Simulation summary

crystal & symmetry & case & lab value & functional & remark & result \\
\hline
Cd$_3$Zn$_4$Se$_7$ & R3m & -1% biaxial strain in the (0001) plane & - & DFT-PBEsol & - & lowest optical phonon at the zone centre (negative if imaginary) 21.00 cm⁻¹ \\
CaGe$_3$S$_4$ & Pm & - & - & evGW0@r2SCAN & - & theoretical smallest direct gap 1.072 eV \\
W$_2$Ru$_3$Cu$_3$ & Amm2 & - & - & DFT-HSE06 & - & density of states within about 0.2 eV of the Fermi level 0.455 states/eV per atom \\
nickel monosilicide & Pmmn & - & NiSi (Pnma): volume = 12.15 Å³/atom (diffraction) & DFT-HSE06 & - & volume 11.3 Å³/atom \\
K$_3$NaN$_4$Cl$_2$ & Cm & - & - & DFT-HSE06 & - & theoretical band gap 0.00 eV \\
Ba$_4$Se$_3$SI$_4$ & C2 & - & - & DFT-HSE06 & - & highest zone-centre vibration of the computed cell 394.8 cm⁻¹; energy of mixing from BaSI and BaSeI in the C2/m structure 4.550 meV/atom \\
ordered Si$_{0.5}$Ge$_{0.5}$ & P$\bar{3}$m1 & - & - & GFN1-xTB (tight binding) & - & energy relative to the zinc blende structure -4.67 meV/atom \\
Zr$_2$CB & Pmma & - & - & DFT-r2SCAN & - & density 6.139 g/cm³; mean distance to the nearest neighbour 2.379 Å; lattice constant a 5.308 Å; lattice constant b 3.460 Å; lattice constant c 6.046 Å; mean distance from the B site to its 6 nearest neighbours 2.442 Å \\
CaTe & P63/mmc & +1% uniaxial strain along [1-100] & - & vdW-DF3-opt1 & - & energy relative to the unstrained cell 0.524 meV/atom; uniaxial stress, positive in tension 0.536 GPa \\
barium yttrium oxide & Cmcm & - & - & DFT (LDA) & doubtful: it includes the strain energy of another functional's geometry & energy of formation -3.67 eV/atom \\
Al$_4$PAs$_2$Sb & P$\bar{4}$2m & -1.2% uniaxial strain along [110] & - & DFT-HSE06 & - & theoretical smallest direct gap 1.258 eV \\
La$_2$AgAl$_7$ & P4mm & - & - & DFT (LDA) & - & volume 20.2 Å³/atom \\
Ga2SeS & R3m & +2% biaxial strain in the (0001) plane & - & r2SCAN-L & - & theoretical band gap 1.16 eV \\
ordered AgGe$_{0.5}$Sn$_{0.5}$ & P4/mmm & - & - & SCAN+rVV10 & doubtful & mean Fermi velocity 10.71 10⁵ m/s \\
Na$_2$LiRhH$_6$ & P$\bar{3}$m1 & - & - & PET-OMat-S (machine-learned potential) & - & energy of formation -0.39 eV/atom \\
Cs$_2$SbF$_5$ & Cmcm & - & - & DFT (LDA) & doubtful: it includes the strain energy of another functional's geometry & energy of formation -2.82 eV/atom \\
TaPt$_2$SSe$_5$ & P3m1 & at 3 GPa & - & DFT (LDA) & - & density of states within about 0.2 eV of the Fermi level 0.334 states/eV per atom \\
Hg$_2$C$_2$P$_3$N & P2$_1$ & - & - & rVV10 & - & energy of formation 0.43 eV/atom \\
KPdO6Br & P312 & - & - & DFT-r2SCAN & - & theoretical smallest direct gap 1.971 eV \\
Cu2Sb-type manganese aluminum germanide & P4/nmm & +1% biaxial strain in the (110) plane & - & DFT-HSE06 & doubtful & energy relative to the unstrained cell 1.960 meV/atom; mean in-plane stress, positive in tension 1.792 GPa \\
Li2ReBr2Cl4 & P-1 & - & - & DFT-HSE06 & not the ground state & theoretical band gap 2.57 eV \\
Nb$_2$W$_2$RuC$_5$ & P3m1 & - & - & OFR2 & - & density of states within about 0.2 eV of the Fermi level 0.367 states/eV per atom \\
Li$_2$MgGeTe$_4$ & I$\bar{4}$ & - & - & DFT-PBEsol & - & elastic constant C13 23.80 GPa; elastic constant C33 33.84 GPa; elastic constant C44 13.00 GPa; Poisson's ratio (Hill average) 0.349; longitudinal speed of sound in a polycrystal 3.017 km/s; transverse speed of sound in a polycrystal 1.452 km/s \\
Sr2Mn2OTe2F2 & I4/mmm & -1.5% uniaxial strain along [110] & - & r2SCAN+rVV10 & - & largest spin moment on one atom 4.110 μB; energy relative to the unstrained cell 1.418 meV/atom; uniaxial stress, positive in tension -1.535 GPa \\